Calculated properties

| Crystal | Space group | Functional | Elastic stiffness constant C<sub>33</sub> [GPa] | Elastic stiffness constant C<sub>44</sub> [GPa] | Elastic stiffness constant C<sub>66</sub> [GPa] | measured |
|---|---|---|---|---|---|---|
| FeOCl | Pmmn | rVV10 | 38.9 | 14.2 | 45.3 | - |
| B1 RbCl | - | B3LYP | 31.5 | 5.6 | 5.6 | C44 4.68 GPa |